At the r2SCAN meta-GGA level, tetragonal Cd9Li (#123) (remark: doubtful: two programs disagree under PBEsol) shows a length of lattice vector c of 20.95 Å.
At the r2SCAN meta-GGA level, tetragonal BCuS2 (#122) ((100) biaxial strain, ε = +0.75%) shows a length of lattice vector c of 9.111 Å, a ρ of 4.058 g/cm^3, an average nearest-neighbor distance of 2.031 Å, a shortest Cu–neighbor distance in the first coordination shell of 2.265 Å, a largest Cu–ligand distance in the first coordination shell of 2.267 Å and a strain component in the direction normal to (100) of -0.719 %. In the lab, unstrained BCuS2 (I-42d) shows a = 5.044, c = 8.947 Å (powder X-ray diffraction).
At the r2SCAN meta-GGA level, hexagonal Ni3Sn (#194) (+2.4% axial strain in the [1-100] direction) shows a length of lattice vector c of 4.182 Å, a ρ of 9.666 g/cm^3, an average nearest-neighbor distance of 2.534 Å, a shortest Sn–neighbor distance in the first coordination shell of 2.605 Å, a largest Sn–ligand distance in the first coordination shell of 2.668 Å and an average strain perpendicular to the loading direction of -0.670 %. When unstrained Ni3Sn (DO19, P63/mmc) is measured, a = 5.29, c = 4.24 Å.
At the r2SCAN meta-GGA level, tetragonal CdCo2P2 (#139) ((100) biaxial strain, ε = -0.75%) shows a length of lattice vector c of 8.762 Å, a ρ of 7.409 g/cm^3, an average nearest-neighbor distance of 2.349 Å, a shortest P–neighbor distance in the first coordination shell of 2.210 Å, a largest P–ligand distance in the first coordination shell of 2.224 Å and a strain component in the direction normal to (100) of 0.734 %.
According to r2SCAN meta-GGA, hexagonal AuSbSr (#187) (-0.8% axial strain in the [11-20] direction) has a length of lattice vector c of 13.31 Å, a ρ of 7.962 g/cm^3, an average nearest-neighbor distance of 2.962 Å, a shortest Au–neighbor distance in the first coordination shell of 2.710 Å, a largest Au–ligand distance in the first coordination shell of 2.718 Å and an average strain perpendicular to the loading direction of 0.249 %.
At the DFT (PBEsol) level, Zn5SSe4 (R3m) (+1.2% biaxial strain in the (11-20) plane) shows a length of lattice vector c of 48.91 Å, a ρ of 5.086 g/cm^3, an average nearest-neighbor distance of 2.409 Å, a shortest S–neighbor distance in the first coordination shell of 2.336 Å, a largest S–ligand distance in the first coordination shell of 2.399 Å and a strain component in the direction normal to (11-20) of -0.875 %.
At the r2SCAN meta-GGA level, CuAl2-type NiTa2 ((100) biaxial strain, ε = -2%) shows a length of lattice vector c of 4.745 Å, a ρ of 15.40 g/cm^3, an average nearest-neighbor distance of 2.521 Å, a shortest Ta–neighbor distance in the first coordination shell of 2.596 Å, a largest Ta–ligand distance in the first coordination shell of 3.346 Å and a strain component in the direction normal to (100) of 1.862 %. When unstrained NiTa2 (I4/mcm) is measured, a = 6.216, c = 4.872 Å (diffraction).
According to r2SCAN meta-GGA, trigonal ordered Sn1.5Si1.5Pb (#156) ((10-10) biaxial strain, ε = -0.5%) has a length of lattice vector c of 14.45 Å, a ρ of 5.855 g/cm^3, an average nearest-neighbor distance of 2.633 Å, a shortest Sn–neighbor distance in the first coordination shell of 2.594 Å, a largest Sn–ligand distance in the first coordination shell of 2.919 Å and a strain component in the direction normal to (10-10) of 0.265 %.
At the r2SCAN meta-GGA level, hexagonal AlCu (#191) (+2.4% axial strain in the [1-100] direction) (remark: doubtful: the k-mesh, or the interpolation on it, may be too coarse) shows a length of lattice vector c of 4.135 Å.
According to HSE06+D3, Cu2TeBr6 (R-3) (+1.2% uniaxial strain along [1-100]) (remark: doubtful: two programs disagree under rVV10) has a length of lattice vector c of 19.90 Å.
According to r2SCAN meta-GGA, InNiF6 (R-3) (+1.5% uniaxial strain along [0001]) has a length of lattice vector c of 13.94 Å, a ρ of 4.676 g/cm^3, an average nearest-neighbor distance of 1.921 Å, a shortest In–neighbor distance in the first coordination shell of 2.084 Å, a largest In–ligand distance in the first coordination shell of 2.084 Å and an average strain perpendicular to the loading direction of -0.774 %.
According to r2SCAN meta-GGA, Ba2CuO3 (Immm) (remark: doubtful: two programs disagree under PBEsol) has a length of lattice vector c of 13.07 Å.
According to r2SCAN meta-GGA, Ruddlesden-Popper MnO4Sr2 ((100) biaxial strain, ε = -1.2%) (remark: not the ground state) has a length of lattice vector c of 12.31 Å, a ρ of 5.542 g/cm^3, an average nearest-neighbor distance of 2.059 Å, a shortest Sr–neighbor distance in the first coordination shell of 2.461 Å, a largest Sr–ligand distance in the first coordination shell of 2.680 Å and a strain component in the direction normal to (100) of 0.669 %. Measurements on unstrained MnO4Sr2 (K2MgF4 type, I4/mmm) find a = 3.79, c = 12.43 Å.
At the r2SCAN meta-GGA level, orthorhombic AtH4N (#44) ((001) biaxial strain, ε = -1%) (remark: doubtful: two programs disagree under PBEsol) shows a length of lattice vector c of 5.219 Å.
At the r2SCAN meta-GGA level, wurtzite zinc monoxide ((10-10) biaxial strain, ε = +0.8%) shows a length of lattice vector c of 5.273 Å, a ρ of 5.648 g/cm^3, an average nearest-neighbor distance of 1.979 Å, a shortest O–neighbor distance in the first coordination shell of 1.979 Å, a largest O–ligand distance in the first coordination shell of 1.985 Å and a strain component in the direction normal to (10-10) of -0.868 %. When unstrained ZnO (hexagonal, P63mc) is measured, the density is 5.7 g/cm³ (293 K). When unstrained ZnO (wurtzite, P63mc) is measured, a = 3.25, c = 5.213 Å (298 K).
At the r2SCAN meta-GGA level, HfZrGe2O8 (I-4m2) (+0.8% biaxial strain in the (100) plane) shows a length of lattice vector c of 6.317 Å, a ρ of 6.355 g/cm^3, an average nearest-neighbor distance of 1.809 Å, a shortest Ge–neighbor distance in the first coordination shell of 1.747 Å, a largest Ge–ligand distance in the first coordination shell of 1.750 Å and a strain component in the direction normal to (100) of -0.478 %.